DFT results

calcium subnitride (space group No. 166) by DFT (PBEsol) => bulk modulus 36 GPa; vs experiment: bulk modulus = 45 GPa (synchrotron powder XRD in a diamond-anvil cell at room temperature)
In4P3As (space group P-43m) by PET-OMAD-S (machine-learned potential) => bulk modulus 62 GPa
Ca3GeP (space group No. 221) by DFT (r2SCAN) => bulk modulus 38 GPa
InI (space group Cmcm) by PET-OMAD-S (machine-learned potential) => bulk modulus 19 GPa